Simulation summary

RbZrBr3 in P63/mmc by DFT (LDA) → N(E) within ~0.2 eV of E_F 0.550 states/eV per atom
calcium acetylide in I4/mmm, -2.4% (110) biaxial strain by DFT-PBEsol → cell volume per atom 14.9 Å³ per atom; vs experiment: unstrained CaC2 (P-1): volume = 16.32 Å³/atom (diffraction)
AlBiO3 in C2/m, at the lattice parameters of ScBiO3 by mBJ → theoretical band gap 3.96 eV
CdLa5S8 in I-4 by PET-OMat-S (machine-learned potential) → C44 23.91 GPa, ν (Hill average) 0.319, longitudinal wave speed c_L in a polycrystal 4.231 km s⁻¹, shear sound speed (polycrystalline) 2.179 km s⁻¹, Debye temperature Θ_D from the average sound velocity 252.0 K
In3Ga4N6As in Cm by DFT-r2SCAN → ρ 6.387 g/cc, mean distance to the closest neighbouring atom 2.024 Å, length of lattice vector a 15.11 Å, cell length b 3.422 Å, unit-cell edge length c 8.480 Å, β (conventional cell) 111.9 degrees
dihafnium nitride in P42/mnm by DFT-HSE06 → theoretical band gap 0.00 eV
cubic tin monophosphide by DFT (LDA) → theoretical band gap 0.00 eV
Ba2MnP2O8 in C2/m by DFT-PBEsol → largest local magnetic moment (spin contribution) 4.179 Bohr magnetons
cesium iodate in R3m, -0.8% (0001) biaxial strain by HSE06@PBE → theoretical band gap 4.10 eV; vs experiment: unstrained CsIO3 (R3m): band gap = 4.2 eV (powder)
Fe3Al in Fm-3m, -1.2% uniaxial strain along [111] by MEAM (force field) → cell volume per atom 11.8 Å³ per atom
C5H8F4N2O in C2/c by PET-OMat-S+D3(BJ) (machine-learned potential) (remark: without LO-TO splitting) → highest Γ-point phonon frequency 3052 cm-1
Tl2RbAsF6 in Fm-3m by DFT (LDA) → electron band mass 0.76 m₀
C15 PuNi2 in Fd-3m by DFT-r2SCAN → net magnetic moment μ 1.71 μ_B/atom
PtGe3SSe3 in Cm by PBEsol+U → cell volume per atom 22.1 Å³ per atom
Th2NAsO in P3m1 by MACE-MPA-0+D3(BJ) (machine-learned potential) → cell volume per atom 19.5 Å³ per atom
Na4GaI5 in C2/m by DFT (LDA) → cell volume per atom 31.3 Å³ per atom
K3MgZn2P3O12 in C2 by DFT-r2SCAN (remark: doubtful) → hole effective mass (harmonic mean over directions) 5.576 m₀
Sn3SeTe2 in I4/mmm, +1.5% uniaxial strain along [001] by DFT-r2SCAN → cell volume per atom 31.1 Å³ per atom
SrPdIn in P-62m by DFT-PBEsol → E_f -0.63 eV per atom
potassium niobium oxide in P4mm, strained +3.6% in shear between [110] and [001] by DFT-r2SCAN → ΔE vs. the undeformed cell 2.897 meV/atom, shearing stress (τ) 2.864 GPa
Cr4BC in P4/mbm by DFT-r2SCAN → cell volume per atom 9.0 Å³ per atom
Na2SrBe2F8 in R-3m, strained +3.6% in shear between [11-20] and [1-100] by DFT-HSE06 → mean distance to the closest neighbouring atom 1.750 Å, shortest Na nearest-neighbour distance 2.365 Å, maximum distance from Na to its first-shell neighbors 3.062 Å
Ba2Cu2BiAs in P-6m2, pressure: 1.5 GPa by DFT-r2SCAN → theoretical band gap 0.00 eV
Cs4CdAs2 in R-3m by vdW-DF3-opt2 → cell volume per atom 46.8 Å³ per atom
Sr2HfS4 in Pbam by DFT (LDA) → hole effective mass (harmonic mean over directions) 0.575 m₀
Tl2PdF3Br in Amm2, +4.5% shear strain between [001] and [100] by DFT-HSE06 (remark: doubtful) → hole effective mass (harmonic mean over directions) 1.358 m₀
Mo5Cu2 in C2/m by DFT-r2SCAN → theoretical band gap 0.00 eV
Ga4Al3P2As5 in Imm2 by DFT-r2SCAN → E_f -0.54 eV per atom
Mg2Pb4I11Br in Pm by DFT-HSE06 → theoretical band gap 3.09 eV
SrPr2Sc2O7 in I4/mmm by DFT-HSE06 → largest local magnetic moment (spin contribution) 1.902 Bohr magnetons
CoPt3 in Pm-3m, up-up-down-down spin configuration by LDA (VWN) → theoretical band gap 0.00 eV
NbCuAl in Imma, at the lattice parameters of ZrCuAl by DFT-r2SCAN → mean distance to the closest neighbouring atom 2.710 Å, mean distance d_avg of the 16 nearest atoms from the Nb site 3.063 Å